| formula | space group | functional | cell volume per atom [A^3/atom] | experimental value |
|---|---|---|---|---|
| La4Rh3 | I-43d | DFT-PBE | 26.2 | volume = 25.70 Å³/atom (diffraction) |